Computed values

Task: estimate the GW (G₀W₀@PBE) result for h-boron nitride (space group P63/mmc, no. 194) (-2.4% [1-100] uniaxial strain).
Answer: computed E_g^dir 5.186 eV
Experimentally, BN (hexagonal layered, P63/mmc) has a smallest direct gap of 6.36 eV (film, 300 K, photocurrent excitation spectroscopy).